RbLi6(BO3)2F (Pnma): theory against experiment

### Volume
| source | value | notes |
|---|---|---|
| r2SCAN meta-GGA | 10.68 Å³/atom | calculated |
| experiment | 10.66 Å³/atom | 296 K, diffraction |